First-principles data

Formula	Space group	System	expt.	Method	Volume [Å³ per atom]
trigonal ZrTi₂N₃	P3̄m1	P3m1 order with 17% unlike pairs	-	PET-OMat-S (machine-learned potential)	10.5
trigonal Al₃AsSb₂	P3m1	-	-	r2SCAN meta-GGA	27.2
trigonal K₂PtC₂	P3̄m1	+1.5% biaxial strain in the (11-20) plane	-	DFT (PBEsol)	23.6
hexagonal W₄MoN₅	P6̄m2	-2% biaxial strain in the (0001) plane	-	LAK	10.1
orthorhombic GeSc₂SeTe₃	Imm2	-	-	DFT (PBEsol)	26.7
GaAl5As6	Pm	-	-	DFT (PBEsol)	22.9
scheelite-type AgReO₄	-	+3.6% biaxial strain in the (100) plane	unstrained AgReO4 (I41/a): volume 14.18 Å³/atom (297 K, diffraction)	WC	14.0
orthorhombic ZrTi₂TaSi₈	Pmm2	-	-	DFT-LDA	14.4
monoclinic ZrI₄	P2/c	-	-	PET-OMAD-S+D3(BJ) (machine-learned potential)	35.3
NaMn3Ru4O12	Im-3	-	-	PBE+U	10.8
cubic InBr	Pm3̄m	-	InBr (Cmcm): volume 32.67 Å³/atom (diffraction)	PET-MAD-S 1.6 (machine-learned potential)	31.5
trigonal VReSTe₃	P3m1	at 2 GPa	-	PBE+D3(BJ)	20.3
trigonal TaSi₂C₃	P3m1	-	-	rev-vdW-DF2	11.2
orthorhombic SrPbTi₂O₆	Imm2	-1.5% uniaxial strain along [001]	-	MACE-MPA-0 (machine-learned potential)	12.6
tetragonal In₂BSb₃	I4̄m2	-	-	PET-OMat-S (machine-learned potential)	29.7
orthorhombic CaIrO₃	Cmcm	+0.5% biaxial strain in the (001) plane	unstrained CaIrO3 (Cmcm): volume 11.34 Å³/atom (diffraction)	DFT (PBE)	11.7
Sr3VMnO8	R3m	+2% biaxial strain in the (0001) plane	-	PET-OMat-S (machine-learned potential)	14.9
RuSi	P63/mmc	-	-	PET-OMat-S (machine-learned potential)	14.3
GaAlP2	R3m	R3m order with 38% unlike pairs	-	MACE-MPA-0 (machine-learned potential)	20.8
Ga2InN3	R3	+1.6% uniaxial strain along [0001]	-	GFN1-xTB (tight binding)	14.3
TaRuO4	P21/c	+3.6% uniaxial strain along [001]	-	MACE-MPA-0 (machine-learned potential)	10.7
Sn3Ge7C2	Cm	-	-	r2SCAN meta-GGA	21.4
hexagonal close-packed Ru	-	+1.5% biaxial strain in the (10-10) plane	unstrained Ru (P63/mmc): volume 13.57 Å³/atom (diffraction)	DFT (PBE)	14.0
monoclinic NbWRu₂O₈	P2/m	-0.8% biaxial strain in the (100) plane	-	DFT (PBE)	11.2